Calculated properties

When the beta-Si3N4 (0001) surface (thickness t = 5.8 Å) is calculated with DFT-PBEsol, the ionization potential (IP) is 6.2 eV. We ran DFT-PBE on the point defect S_P in Au2PbP2 (Cmcm) (sublattice concentration 1/12) and found that its substitution energy E_sub is 1.0 eV. We ran DFT-r2SCAN on the TiN (110) surface (thickness t = 8.9 Å) and found that its work function is 2.9 eV. In experiments on TiN (Fm-3m), the work function is 3.75 eV. When the columbite-type SnO2 (001) surface (thickness t = 7.9 Å) is calculated with HSE06@PBE, the calculated band gap is 2.1 eV. When SnO2 (Pbcn) is measured, the band gap is 3.74 eV (film, optical transmission). When Pt3PdSb8 (R-3) is calculated with PW91, the DOS within ~0.4 eV of EF is 0.255 states/eV per atom. When the ordered In0.5Ga0.5Te (11-20) surface (R-3m) (thickness t = 6.3 Å) is calculated with DFT-PBEsol, the work function is 4.4 eV. When In3Ga5Te2Se2S4 (P3m1) is calculated with PBE+D3(BJ), the ω_max(Γ) of the simulation cell is 301.4 cm-1. When InGaPAs (P3m1) is calculated with DFT-r2SCAN, the calculated maximum gap around the Fermi energy is 0.399 eV and the calculated energy gap between occupied and unoccupied states is 0.399 eV. When ordered Hf0.5Ti0.5Si2 (Amm2) is calculated with DFT-PBEsol (remark: doubtful: it includes the strain energy of another functional's geometry), the ΔHf is -0.7 eV per atom. We ran PBEsol+D3 on MgSn3O4 (I4mm) and found that its lowest q = 0 optical phonon frequency ν_opt (minus sign if imaginary) is 80.19 cm-1. We ran DFT (LDA) on the ordered PbSe0.5Te0.5 (110) surface (P4mm) (thickness t = 6.3 Å) (remark: doubtful: it includes the strain energy of another functional's geometry) and found that its surface energy per unit area is 0.2 J m-2. When the point defect Cu_Co in TaCo2Al (P4/mmm) (Cu doping level: 25%) is calculated with DFT-PBE, the DOS within ~0.4 eV of EF is 0.721 states/eV per atom.